Simulation summary

* Sc2Cu2Ga [P4/mbm], -1.2% uniaxial strain along [110]: PET-OMat-S (machine-learned potential) energy relative to the unstrained structure 0.804 meV per atom, uniaxial stress (tension positive) -1.224 GPa
* VMnCo4Ga2 [R-3m], +1.5% biaxial strain in the (0001) plane: PET-OMat-S (machine-learned potential) volume per atom 12.2 Å³/atom
* C10H24Cu2N4O8 [P-1], at 1 GPa: HSE06+D3(BJ) (remark: not the ground state; doubtful) average electron effective mass 5.14 m_0
* MgPbSSe [R3m], +2.4% uniaxial strain along [0001]: GGA-PBEsol (remark: doubtful) static εr 41.6
* C12Cl8N4S2 [C2/m]: rVV10 (remark: without LO-TO splitting) highest Γ-point phonon frequency 1466 cm⁻¹
* Li2MnCl4 [I-4]: GGA-PBEsol (remark: doubtful) harmonic mean of the directional hole effective masses 2.722 m_0
* CoPt3Al12 [P4/mmm], -0.75% biaxial strain in the (001) plane: EAM (force field) volume per atom 15.2 Å³/atom
* gold(I) cyanide [R3m]: vdW-DF-C09 harmonic mean of the directional hole effective masses 1.078 m_0, elastic stiffness coefficient c11 30.27 GPa, elastic stiffness coefficient c12 9.81 GPa, elastic stiffness coefficient c13 18.02 GPa, elastic stiffness coefficient c33 756.9 GPa
* MgCdCo2Ni2In2 [P-4m2], at 2 GPa: GGA-PBEsol volume change -1.460 %
* VRuCoGa [F-43m]: HSE DOS near EF (about ±0.2 eV) 0.310 states/eV per atom, spin polarization near EF 99.90 %, highest spin magnetic moment among all atomic sites 1.561 Bohr magnetons
* Fe2AlGe [Fmm2], spins alternating (010) planes: GGA-PBEsol mass density 7.702 g/cc, ⟨dNN⟩ 2.426 Å
* Ca2Pd2Zn [Immm]: GGA-PBEsol Debye temperature from elastic constants 277.0 K
* TaPtNi2 [P4/mmm]: SevenNet-l3i5 (machine-learned potential) elastic stiffness coefficient c44 61.38 GPa, Hill-averaged Poisson ratio 0.385, longitudinal sound speed in the polycrystalline material 4.460 km s⁻¹, aggregate shear-wave velocity VS 1.931 km s⁻¹, Debye temperature from elastic constants 271.8 K
* C6H3Cl2NO2 [P21/m], at 2 GPa: HSE06+D3(BJ) calculated energy gap 3.09 eV
* orthorhombic silicon disulfide, -1.5% biaxial strain in the (010) plane: PBEsol+D3 (remark: doubtful: it relaxed to a cell whose proportions differ from the given one's by over 8%) volume per atom 22.5 Å³/atom [measured: unstrained SiS2 (Ibam): volume = 24.96 Å³/atom (diffraction)]
* Ti6Co4Si3Ge3 [Amm2], on the lattice of Hf6Co4Si3Ge3: HSE DOS near EF (about ±0.4 eV) 0.573 states/eV per atom
* SbNS2F6 [C2/m], at 1 GPa: B3LYP calculated energy gap 3.91 eV
* Ag3LaGa2O6 [C2/m], +1% uniaxial strain along [100]: GGA-PBEsol energy relative to the unstrained structure 0.595 meV per atom, uniaxial stress (tension positive) 1.382 GPa
* Hf4AuCu2Ga [R-3m]: MACE-MPA-0 (machine-learned potential) heat of formation -0.26 eV atom⁻¹
* MgCrSi4O10 [P4/ncc]: HISS magnetic moment per atom 0.25 μB per atom
* CoPt [P-3m1], +1% biaxial strain in the (0001) plane: PBEsol+SOC calculated energy gap 0.00 eV [measured: unstrained CoPt (P4/mmm): band gap = 0 eV (metallic, no gap)]
* Ga5N2Sb3 [R3m]: AM05 (remark: doubtful: it includes the strain energy of another functional's geometry) heat of formation 0.14 eV atom⁻¹
* CdBr3 [C2]: TASK (remark: doubtful) average electron effective mass 3.27 m_0
* YFeCd5 [P4/mmm], on the lattice of YFeIn5: PBEsol+DMFT maximum long-time d-shell magnetic moment in the paramagnetic phase 2.153 Bohr magnetons, highest instantaneous on-site magnetic moment of the d electrons 2.371 Bohr magnetons
* CrCu5As [P4/mmm]: GGA-PBEsol (remark: not the ground state) volume per atom 13.4 Å³/atom
* Ba2ZrSnO6 [P4/mmm]: HISS (remark: doubtful) harmonic mean of the directional hole effective masses 1.115 m_0
* UCoGa5 [P4/mmm]: HSE DOS near EF (about ±0.2 eV) 0.298 states/eV per atom
* In2Te [P63/mmc]: HSE DOS near EF (about ±0.2 eV) 0.196 states/eV per atom
* MgZn2O3 [P3m1]: r²SCAN+D3(BJ) volume per atom 11.7 Å³/atom
* NbW3Se7Te [P3m1], -1.5% uniaxial strain along [1-100]: HSE06+D3(BJ) volume per atom 19.6 Å³/atom
* K2AlF6 [P-3m1], at 5 GPa: r²SCAN volume per atom 12.3 Å³/atom
* Ta2IrAl5 [C2/m], +2.4% uniaxial strain along [010]: r²SCAN volume per atom 15.9 Å³/atom